First-principles data

[r²SCANh] SrBa3O4 [Pm-3m]: theoretical smallest direct gap = 3.25 eV, theoretical SOC-corrected band gap = 3.15 eV, D_calc = 5.77 g/cm^3, energy above the lowest-energy combination of other phases = 36 meV atom⁻¹
[HSE06] Sr4BiAsO [I4mm]: theoretical smallest direct gap = 1.71 eV
[HSE06] Ag2SrGeSe4 [I222]: theoretical smallest direct gap = 0.98 eV, D_calc = 5.51 g/cm^3, energy above the lowest-energy combination of other phases = -7 meV atom⁻¹
[HSEsol] WBa3O6 [Fm-3m]: theoretical smallest direct gap = 4.14 eV, D_calc = 6.84 g/cm^3, energy above the lowest-energy combination of other phases = 118 meV atom⁻¹
[HSE06] C-type La2O3: theoretical smallest direct gap = 5.12 eV, D_calc = 5.93 g/cm^3, energy above the lowest-energy combination of other phases = -484 meV atom⁻¹; vs experiment: density 5.898 g/cm³ (cubic); La2O3 (C-form, Ia-3): optical gap 5.6 eV (film, onset of strong absorption, UV absorption edge)
[HSE06] kyawthuite (BiSbO4): theoretical smallest direct gap = 4.39 eV, D_calc = 8.25 g/cm^3, energy above the lowest-energy combination of other phases = -67 meV atom⁻¹
[HSE06] V2CeCaO8 [I-4m2]: theoretical smallest direct gap = 3.35 eV, D_calc = 4.18 g/cm^3, energy above the lowest-energy combination of other phases = -29 meV atom⁻¹
[HSE06] LiAlSnS4 [I-4]: theoretical smallest direct gap = 3.27 eV
[HSE06] chalcopyrite GaCuTe2 [I-42d]: theoretical smallest direct gap = 1.40 eV; vs experiment: band gap 1.23 eV (chalcopyrite)
[HSE06] ZnIn2Se4 [I-4]: theoretical smallest direct gap = 1.94 eV, theoretical SOC-corrected band gap = 1.80 eV; vs experiment: smallest direct gap 1.82 eV (thiogallate, 300 K, optical), band gap 1.82 eV
[r²SCANh] AcSiS3 [P21/c]: theoretical smallest direct gap = 3.86 eV, theoretical SOC-corrected band gap = 3.72 eV, D_calc = 4.68 g/cm^3, energy above the lowest-energy combination of other phases = -21 meV atom⁻¹
[HSE06] X1-La2SiO5: theoretical smallest direct gap = 6.27 eV, D_calc = 5.45 g/cm^3, energy above the lowest-energy combination of other phases = -35 meV atom⁻¹
[HSE06] RbScS2O8 [P-3m1]: theoretical smallest direct gap = 6.24 eV
[HSE06] half-Heusler TiPdSn [F-43m]: theoretical smallest direct gap = 1.67 eV
[r²SCAN0] PrHfF7 [P21] (remark: 4f levels left out): theoretical smallest direct gap = 10.43 eV
[HSE06] SnZrSe4 [Imm2]: theoretical smallest direct gap = 1.49 eV
[HSE06] alpha-SrSiO3 [C2/c]: theoretical smallest direct gap = 6.48 eV
[HSE06+D3] Al2ZnS4 [P-3m1]: theoretical smallest direct gap = 2.00 eV, D_calc = 3.04 g/cm^3, energy above the lowest-energy combination of other phases = 192 meV atom⁻¹; vs experiment: Al2ZnS4 (wurtzite, P63mc): density 2.727 g/cm³ (calculated from lattice parameters)
[HSE06] Mg3BN3 [P6_3/mmc]: theoretical smallest direct gap = 2.53 eV
[HSE06] MgCu2GeTe4 [I-42m]: theoretical smallest direct gap = 0.91 eV
[HSE06] Al2Ga4O9 [P-3c1]: theoretical smallest direct gap = 5.73 eV, theoretical SOC-corrected band gap = 5.58 eV, D_calc = 5.72 g/cm^3, energy above the lowest-energy combination of other phases = 27 meV atom⁻¹
[HSE06] Ru2Sr3O9 [P-1]: theoretical smallest direct gap = 1.80 eV, theoretical SOC-corrected band gap = 1.76 eV
[HSE06] TaGa3Ca3Si2O14 [P321]: theoretical smallest direct gap = 5.98 eV, theoretical SOC-corrected band gap = 5.87 eV
[HSE06] gamma-In2Se3 [P61]: theoretical smallest direct gap = 1.96 eV, theoretical SOC-corrected band gap = 1.86 eV; vs experiment: band gap 2.0 eV (γ, approximate), band gap 1.81 eV (γ)
[r2SCAN] MgS [F-43m]: theoretical smallest direct gap = 4.15 eV
[HSE06+D3] Al5Sc3O12 [Ia-3d]: theoretical smallest direct gap = 5.97 eV, D_calc = 3.96 g/cm^3, energy above the lowest-energy combination of other phases = 39 meV atom⁻¹
[HSE06] spinel Ga2MnO4: theoretical smallest direct gap = 3.20 eV, theoretical SOC-corrected band gap = 3.20 eV
[r²SCANh] Ti2AlO5 [Cmcm]: theoretical smallest direct gap = 1.08 eV, D_calc = 3.91 g/cm^3, energy above the lowest-energy combination of other phases = 34 meV atom⁻¹
[HSE06] Zn3CaSe4 [I-42m]: theoretical smallest direct gap = 2.53 eV, theoretical SOC-corrected band gap = 2.40 eV, D_calc = 4.42 g/cm^3, energy above the lowest-energy combination of other phases = 118 meV atom⁻¹
[HSE06+D3] Bi2Se3 [R-3m]: theoretical smallest direct gap = 0.58 eV, theoretical SOC-corrected band gap = 0.24 eV, D_calc = 7.98 g/cm^3, energy above the lowest-energy combination of other phases = -63 meV atom⁻¹; vs experiment: band gap 0.27 eV (tetradymite, 298 K), band gap 0.2 eV (trigonal layered, optical measurement), density 7.51 g/cm³ (tetradymite)
[HSE06] RaNb2O11P2 [R-3c]: theoretical smallest direct gap = 4.12 eV, D_calc = 4.65 g/cm^3, energy above the lowest-energy combination of other phases = -9 meV atom⁻¹
[r²SCANh] α-GaAgO2: theoretical smallest direct gap = 3.23 eV, theoretical SOC-corrected band gap = 1.88 eV, D_calc = 7.32 g/cm^3, energy above the lowest-energy combination of other phases = -57 meV atom⁻¹; vs experiment: band gap 2.38 eV (α, delafossite); GaAgO2 (β, cristobalite structure, Pna21): band gap 2.18 eV